First-principles data

Q: What does DFT-LDA give for TlGa4AlSb6 (P3m1)?
A: The volume is 29.2 Å³ per atom.

Task: estimate the DFT (PBEsol) result for orthorhombic Al4As4GaSb (Imm2).
Answer: volume 24.1 Å³ per atom

Q: What does r2SCAN meta-GGA give for Cd2TeS (P-4m2)?
A: The volume is 30.0 Å³ per atom.

Task: estimate the r2SCAN meta-GGA result for monoclinic AsRuSb (P2_1/c).
Answer: volume 19.9 Å³ per atom

Task: estimate the DFT (PBEsol) result for AlNbO4 (Pnc2) (+0.8% uniaxial strain along [100]).
Answer: volume 10.1 Å³ per atom

Task: estimate the N12 result for tetragonal LuSnTi (P4/nmm).
Answer: volume 22.3 Å³ per atom

Q: What does HISS give for orthorhombic PbS2Se3Sn4 (Imm2) (3 GPa)?
A: The volume is 25.1 Å³ per atom.

Task: estimate the HSE06 hybrid DFT result for tetragonal Au2GaInTe4 (I-42m).
Answer: volume 31.6 Å³ per atom

Q: What does PBEsol+D3(BJ) give for tetragonal O4SiSn (I-4) (2.5 GPa)?
A: The volume is 14.9 Å³ per atom.

Task: estimate the DFT (PBEsol) result for rhombohedral Al2N5Sc3 (R-3m).
Answer: volume 10.0 Å³ per atom

Q: What does rVV10 give for trigonal S6Sn3Te2Ti (P3m1) (uniaxial [11-20] strain of -3%)?
A: The volume is 24.6 Å³ per atom.

Q: What does DFT (PBEsol) give for rhombohedral AsGa4In3P6 (R3m) ((0001)-plane biaxial strain: -1.5%)?
A: The volume is 22.2 Å³ per atom.

Task: estimate the PET-OMat-S (machine-learned potential) result for orthorhombic Ir2LaTi2 (Fmmm).
Answer: volume 20.2 Å³ per atom

Task: estimate the DFT-LDA result for Sn4PbSi3 (R3m).
Answer: volume 28.0 Å³ per atom

Q: What does r2SCAN meta-GGA give for trigonal CoO6PbRu (P312) (2 GPa)?
A: The volume is 11.6 Å³ per atom.

Task: estimate the r2SCAN meta-GGA result for Zn2As2O7 (C2/c).
Answer: volume 12.4 Å³ per atom

Q: What does r2SCAN+D3(BJ) give for monoclinic CdI4Nb (C2/m)?
A: The volume is 33.8 Å³ per atom.

Task: estimate the HSEsol result for HgMg3S2Te2 (P3m1).
Answer: volume 27.7 Å³ per atom

Q: What does r2SCAN meta-GGA give for hexagonal Al3ScZn2 (P6/mmm)?
A: The volume is 17.1 Å³ per atom.

Task: estimate the HSE06 hybrid DFT result for rhombohedral Ge5SiSn4 (R3m) (0.5 GPa).
Answer: volume 27.1 Å³ per atom

Task: estimate the PET-MAD-S 1.6 (machine-learned potential) result for SnGe5N8 (F-43m) (-1.6% biaxial strain in the (001) plane).
Answer: volume 10.3 Å³ per atom

Task: estimate the DFT (PBEsol) result for monoclinic AlB2InN4 (Pm).
Answer: volume 9.0 Å³ per atom

Task: estimate the DFT (PBEsol) result for Cs2Rb2K3NaS4 (Fmm2).
Answer: volume 32.6 Å³ per atom

Task: estimate the r2SCAN+D3(BJ) result for hexagonal BBr3 (P6_3/m) (2 GPa).
Answer: volume 26.0 Å³ per atom
When BBr3 (P63/m) at ambient pressure is measured, the volume is 30.65 Å³/atom (diffraction).

Q: What does DFT (PBEsol) give for tetragonal Co2Ge2Lu (I4/mmm) (uniaxial [001] strain of -1.5%)?
A: The volume is 14.8 Å³ per atom.

Task: estimate the DFT (PBEsol) result for scheelite-type MoO4Sr ((100)-plane biaxial strain: +3%).
Answer: volume 14.8 Å³ per atom
As measured, unstrained MoO4Sr (I41/a) has a volume of 14.64 Å³/atom (298 K, diffraction).

Q: What does r2SCAN meta-GGA give for orthorhombic GaNaSSe (I2_12_12_1)?
A: The volume is 24.5 Å³ per atom.

Q: What does HSE06 hybrid DFT give for orthorhombic HgMg3S3Te (Pmm2)?
A: The volume is 25.7 Å³ per atom.

Q: What does vdW-DF3-opt1 give for rhombohedral AlGaN4Sc2 (R3m)?
A: The volume is 10.1 Å³ per atom.

Q: What does r2SCAN meta-GGA give for triclinic Ba2Se3 (P-1)?
A: The volume is 34.3 Å³ per atom.

Q: What does MS-B86bl give for tetragonal Ni3WZn2 (P4/mmm)?
A: The volume is 12.1 Å³ per atom.

Task: estimate the DFT (PBEsol) result for Os3Al (Fm-3m).
Answer: volume 14.0 Å³ per atom